crystal  symmetry  system  theory  result  experiment
Bi3SbS3  P21/m  -1% biaxial strain in the (100) plane  HSE06  computed lowest direct band-gap energy E_dir 1.131 eV  -
tetragonal thiourea (CH4N2S)  P4/nmm  -  RS-DDH  computed lowest direct band-gap energy E_dir 6.597 eV  -
CdSeO4  Pmn21  on the lattice of CdSO4  r2SCAN  computed lowest direct band-gap energy E_dir 3.138 eV  -
C10H16O5  P1  at 2 GPa  DD-r²SCANH  computed lowest direct band-gap energy E_dir 9.654 eV  -
In4AsSb3  I-42m  -  CAM-B3LYP  computed lowest direct band-gap energy E_dir 2.102 eV  -
monoclinic NaSnPO5  C2/c  -  PBEsol  computed lowest direct band-gap energy E_dir 3.285 eV  -
Cd6STe5  P3m1  -  HSE06  computed lowest direct band-gap energy E_dir 1.200 eV  -
Mg4Zn4S7Se  P3m1  +3% biaxial strain in the (10-10) plane  PBEsol  computed lowest direct band-gap energy E_dir 1.511 eV  -
tetragonal Cs2InH5  P4/mmm  +2% axial strain in the [110] direction  DSH  computed lowest direct band-gap energy E_dir 4.159 eV  -
Na2ZrSeO6  R-3  +2% biaxial strain in the (0001) plane, other dimensions held  HSE06  computed lowest direct band-gap energy E_dir 3.503 eV; average of the two in-plane principal stresses (tension taken as positive) 7.013 GPa  -
triclinic IAtCl2  P-1  pressure: 1 GPa  HSE06+D3  computed lowest direct band-gap energy E_dir 1.328 eV  -
monoclinic C6H6S6  P2_1/c  -  r²SCANh  computed lowest direct band-gap energy E_dir 3.386 eV  -
Na3Ca3Sb2Bi  P-62m  on the lattice of Na3Sr3Sb2Bi  PBEsol  computed lowest direct band-gap energy E_dir 0.406 eV  -
tetragonal SrCu2SiS4  P-42c  pressure: 3 GPa  HSE06  computed lowest direct band-gap energy E_dir 2.080 eV  SrCu2SiS4 (P31) at ambient pressure: smallest direct gap = 3.4 eV (powder, diffuse reflectance)
cubic MgZnCo4S8  F-43m  under biaxial strain of -3% in the (111) plane  GLLB-SC  computed lowest direct band-gap energy E_dir 1.343 eV  -
h-boron nitride  -  +1.5% axial strain in the [1-100] direction  GW (G0W0@PBE)  computed lowest direct band-gap energy E_dir 5.050 eV  BN (hexagonal (layered), P63/mmc): smallest direct gap = 6.42 eV (film, 300 K, photocurrent excitation spectroscopy)